compound & symmetry & case & functional & remark & result & expt. \\
\hline
NaNiInF6 & P321 & - & PBE+U & - & largest spin moment on one atom 1.850 μB & - \\
Ta2NbCrN4 & P3m1 & (0001) plane strained biaxially by +3.6% & DFT (r2SCAN) & doubtful & density of states within about 0.2 eV of the Fermi level 0.464 states/eV per atom & - \\
Mn3Ni3SbP2 & P-6 & +2.4% biaxial strain in the (0001) plane, other dimensions held & DFT (PBE) & - & mean distance to the nearest neighbour 2.392 Å; shortest distance from Sb to its first shell of neighbours 2.487 Å; longest distance from Sb to its first shell of neighbours 2.799 Å & - \\
CoNi3 & R-3m & (0001) plane strained biaxially by +3% & DFT (r2SCAN) & - & density of states within about 0.2 eV of the Fermi level 1.177 states/eV per atom; mean Fermi velocity 3.119 10⁵ m/s; spin polarisation near the Fermi level -76.24 %; largest spin moment on one atom 1.924 μB & unstrained CoNi3 (Fm-3m): ordered moment = 1.9 μB (for Co, neutron diffraction) \\
AlCu & P4/mmm & (110)-plane biaxial strain: +2%, cell clamped out of plane & DFT (PBE) & without LO-TO splitting & highest zone-center phonon frequency 227 cm-1 & - \\
LaPt4In & F-43m & (001)-plane biaxial strain: +1%, cell clamped out of plane & DFT (PBEsol) & - & density of states within about 0.2 eV of the Fermi level 0.474 states/eV per atom; energy relative to the unstrained cell 4.236 meV/atom; mean in-plane stress, positive in tension 3.561 GPa & - \\
KLaZrTiO6 & P2/m & at a pressure of 3 GPa & DFT (r2SCAN) & - & volume 12.8 Å³/atom & - \\
CsVMo2O8 & P-3m1 & sheared by +4.5% between the [11-20] and [0001] axes & PBEsol+U & - & largest spin moment on one atom 1.468 μB; energy relative to the unstrained cell 1.976 meV/atom; shear stress 0.754 GPa & - \\
In2NAs & P3m1 & -1% biaxial strain in the (10-10) plane & PET-OMAD-S (machine-learned potential) & - & energy relative to the unstrained cell 1.649 meV/atom; mean in-plane stress, positive in tension -1.229 GPa & - \\
yttrium tantalate & P-4m2 & - & DFT (PBEsol) & doubtful & mean electron effective mass 0.67 m_e & - \\
KCoNiIn9 & P-6m2 & +2.4% biaxial strain in the (10-10) plane & DFT (PBEsol) & - & energy relative to the unstrained cell 6.849 meV/atom; mean in-plane stress, positive in tension 2.120 GPa & - \\
ordered InSe0.625S0.375 & Pm & - & PET-OMat-S+D3(BJ) (machine-learned potential) & - & bulk modulus 28 GPa & - \\
ordered In0.25Ga0.75S & P3m1 & - & PBE+D3(BJ) & - & mean electron effective mass 0.18 m_e & - \\
Ba3Ti2SnO9 & Pmm2 & uniaxial [010] strain of +4.5%, laterally clamped & rigid-ion Morse (force field) & doubtful & energy relative to the unstrained cell 17.75 meV/atom; uniaxial stress, positive in tension 8.850 GPa & - \\
ordered W0.5Mo0.5S2 & P-3m1 & - & DFT-LDA & - & calculated smallest direct gap 1.520 eV & W0.5Mo0.5S2 (alloy, P63/mmc): smallest direct gap = 1.85 eV (photoluminescence) \\
anatase-type tin dioxide & I4_1/amd & - & DFT (PBE) & doubtful & lattice constant c 10.38 Å & - \\
Sr2HfSnO6 & P4/m & (001) plane strained biaxially by +1% & MACE-MPA-0+D3(BJ) (machine-learned potential) & - & energy relative to the unstrained cell 2.402 meV/atom; mean in-plane stress, positive in tension 2.792 GPa & - \\
RuCoNi2Si8 & P2/m & - & DFT (PBE) & - & shortest distance from Co to its first shell of neighbours 2.299 Å; longest distance from Co to its first shell of neighbours 2.337 Å & - \\
WCo2Al & P4/mmm & - & MACE-MPA-0 (machine-learned potential) & - & formation energy -0.30 eV/atom & - \\
Nb2Se5 & I4/mmm & - & DFT (PBE) & - & formation energy -0.32 eV/atom & - \\
Al2GaBAs4 & P-42m & -1.2% biaxial strain in the (001) plane & DFT-LDA & - & mean electron effective mass 0.24 m_e & - \\
Mg6ZnS7 & R-3m & (0001) plane strained biaxially by -1.5% & DFT (PBE) & - & energy relative to the unstrained cell 4.261 meV/atom; mean in-plane stress, positive in tension -2.630 GPa & - \\
high quartz (silica) & - & - & DFT (r2SCAN) & doubtful & hole mass (harmonic mean over directions) 2.960 m_e & - \\
CdI2-type hafnium diselenide & - & (0001) plane strained biaxially by -1.5% & r2SCAN+rVV10 & - & energy relative to the unstrained cell 5.643 meV/atom; mean in-plane stress, positive in tension -2.377 GPa & - \\
Pb2BiTaO6 & P4/mmm & at a pressure of 6 GPa & DFT (PBE) & - & density of states within about 0.2 eV of the Fermi level 0.193 states/eV per atom & - \\
ordered In0.5Ga0.5As & P3m1 & (11-20) plane strained biaxially by -0.75% & PET-OMat-S+D3(BJ) (machine-learned potential) & - & energy relative to the unstrained cell 0.925 meV/atom; mean in-plane stress, positive in tension -0.805 GPa & - \\
Mg2Zn3S4Se & R3m & - & PBE0 & - & calculated smallest direct gap 3.547 eV & - \\
PtAuIn2Ge2 & R-3m & - & DFT (PBE) & - & density of states within about 0.2 eV of the Fermi level 0.395 states/eV per atom & - \\
W2Mo2Se3Te5 & Pm & uniaxial [010] strain of +1.5%, laterally clamped & PBE+D3(BJ) & - & mean distance to the nearest neighbour 2.661 Å; shortest distance from Se to its first shell of neighbours 2.535 Å; longest distance from Se to its first shell of neighbours 2.674 Å & - \\
GeSi2O6 & C222 & -1% biaxial strain in the (001) plane & DFT (PBEsol) & - & mean electron effective mass 0.66 m_e & - \\
ordered In0.5Al0.5P & P3m1 & - & GLLB-SC & - & calculated band gap 2.52 eV & In0.5Al0.5P (zincblende random alloy, F-43m): smallest direct gap = 2.6 eV (film, low-temperature optical absorption) \\
ordered Zn0.75Hg0.25Se & Pm & (010)-plane biaxial strain: -1.5%, cell clamped out of plane & HSE06@PBE & - & calculated band gap 1.63 eV & - \\